Calculated properties

| compound | symmetry | case | method | remark | average volume per atom [Å³ per atom] | experimental value |
|---|---|---|---|---|---|---|
| WMoO6 | P4cc | -1.5% uniaxial strain along [001] | DFT (PBEsol) | - | 13.3 | - |
| monoclinic La₂Mn₃Ir₃Ge₄ | P2/m, No. 10 | -0.75% biaxial strain in the (001) plane | DFT (PBEsol) | - | 16.7 | - |
| monoclinic Ba₂LaNbO₆ | C2/m, No. 12 | -1.5% biaxial strain in the (010) plane | PET-OMat-S (machine-learned potential) | - | 16.4 | unstrained Ba2LaNbO6 (C2/m): volume = 15.61 Å³/atom (300 K, diffraction) |
| tetragonal HfNbCN | P4/mmm, No. 123 | - | MACE-MPA-0 (machine-learned potential) | - | 11.5 | - |
| face-centered cubic Ti | - | - | PET-OMat-S (machine-learned potential) | - | 17.2 | Ti (P63/mmc): volume = 17.66 Å³/atom (diffraction) |
| ThRh2Si2 | I4/mmm | +2.4% biaxial strain in the (100) plane | DFT (r2SCAN) | - | 17.5 | - |
| hexagonal WMo₆C₇ | P6̄m2, No. 187 | at 6 GPa | MACE-MPA-0 (machine-learned potential) | - | 10.1 | - |
| rutile (TiO₂) | - | at 7.5 GPa | DFT (PBE) | - | 10.3 | TiO2 (P42/mnm) at ambient pressure: volume = 10.41 Å³/atom (diffraction) |
| monoclinic NiCu₄ | C2/m, No. 12 | - | DFT (PBE) | - | 11.7 | - |
| Ba2SrHf3O9 | P4/mmm | - | DFT (PBE) | - | 14.7 | - |
| trigonal MgZnO₂ | P3m1, No. 156 | +1.6% biaxial strain in the (0001) plane | rigid-ion Morse (force field) | - | 11.9 | - |
| rhombohedral GaInN₂ | R3̄m, No. 166 | - | TPSS | - | 11.2 | - |
| trigonal InScN₂ | P3m1, No. 156 | +2% uniaxial strain along [1-100] | DFT (PBEsol) | - | 14.8 | - |
| trigonal Zr₂WMoS₈ | P3m1, No. 156 | at 3 GPa | GFN1-xTB (tight binding) | doubtful: it relaxed to a cell whose proportions differ from the given one's by over 8% | 18.3 | - |
| gray tin (Sn) | - | - | revTPSS | - | 35.0 | volume = 34.19 Å³/atom (diffraction) |
| tetragonal Al₅PAs₄ | I4̄m2, No. 119 | - | GFN1-xTB (tight binding) | - | 21.6 | - |